Calculated properties

Al3Fe3Mn2 (Pmmm) / PBEsol (remark: doubtful: it relaxed to a cell whose proportions differ from the given one's by over 8%) / cell volume per atom 12 A^3/atom
AgSbS16F6 (C2/c) / r2SCAN+D3(BJ) / cell volume per atom 21 A^3/atom; vs expt.: volume = 21.92 Å³/atom (diffraction)
Sn4PtIrCaSr (Amm2) / PBEsol / cell volume per atom 23 A^3/atom
SbSe2 (P-3m1) / rev-vdW-DF2 / cell volume per atom 26 A^3/atom
IrBa2O4 (I4/mmm) / rev-vdW-DF2 / cell volume per atom 16 A^3/atom
AgCoTi4 (P4/mmm) / EAM (force field) (remark: doubtful: it relaxed to a cell whose proportions differ from the given one's by over 8%) / cell volume per atom 17 A^3/atom
Tl5Ti4Sc (P4/mmm) / PBEsol / cell volume per atom 20 A^3/atom
WSnSSe3 (Pm) / rVV10 / cell volume per atom 25 A^3/atom
Ti2Sb (P63/mmc) / MS1 / cell volume per atom 18 A^3/atom
Bi2ScSeS3Cl (Cm) / PBEsol (remark: doubtful: it relaxed to a cell whose proportions differ from the given one's by over 8%) / cell volume per atom 23 A^3/atom
Pt3C (P6322) / vdW-DF2 / cell volume per atom 15 A^3/atom
NaLaZr2O6 (R3) / SevenNet-0+D3(BJ) (machine-learned potential) / cell volume per atom 14 A^3/atom
C18H10Cl2N2O4 (P21/c) / rVV10 / cell volume per atom 10 A^3/atom; vs expt.: volume = 10.73 Å³/atom (300 K, diffraction)
tetragonal strontium hafnate (I4/mcm), 3 GPa / r²SCAN / cell volume per atom 13 A^3/atom
V2MnCaK2O8 (P-3m1) / HSE06 / cell volume per atom 14 A^3/atom
Ta4Mo3 (I4/mmm), +2% uniaxial strain along [100] / r2SCAN-L / cell volume per atom 17 A^3/atom
Y6As2SbBi3 (C2/m), 2 GPa / PBEsol / cell volume per atom 27 A^3/atom
VCsN2 (Fd-3m) / SG4 / cell volume per atom 18 A^3/atom
Sc2AsPO6 (R3m) / r²SCAN / cell volume per atom 14 A^3/atom
Ir10VNb (C2/m) / PET-MAD-S 1.6 (machine-learned potential) / cell volume per atom 14 A^3/atom
SnGeBi4Se8 (R3m) / MACE-MPA-0 (machine-learned potential) / cell volume per atom 32 A^3/atom
GaMgF5 (C2/c) / HSE06 / cell volume per atom 12 A^3/atom
Nb2Ru3 (I4/mmm) / PET-OMat-S (machine-learned potential) / cell volume per atom 16 A^3/atom
FeIr2Zn (P4/mmm) / MACE-MPA-0 (machine-learned potential) (remark: not the ground state) / cell volume per atom 14 A^3/atom
CrCuSrS3 (P21/m), spin-parallel state / PBEsol / cell volume per atom 18 A^3/atom
Zr2SiC (P63/mmc), (0001) plane strained biaxially by -0.5% / MACE-MPA-0 (machine-learned potential) / cell volume per atom 16 A^3/atom
CrNaRb2I6 (P-3m1) / r²SCAN / cell volume per atom 43 A^3/atom
PdGeTe4 (P2/m) / rev-vdW-DF2 / cell volume per atom 27 A^3/atom
Ti4IrNi3 (R-3m) / PBEsol / cell volume per atom 13 A^3/atom
AuFe4Ti5 (P4/mmm) / TM / cell volume per atom 13 A^3/atom
Co3VSe6 (R-3) / SevenNet-0 (machine-learned potential) / cell volume per atom 18 A^3/atom
AlTi4C2S (P-6m2) / LDA / cell volume per atom 13 A^3/atom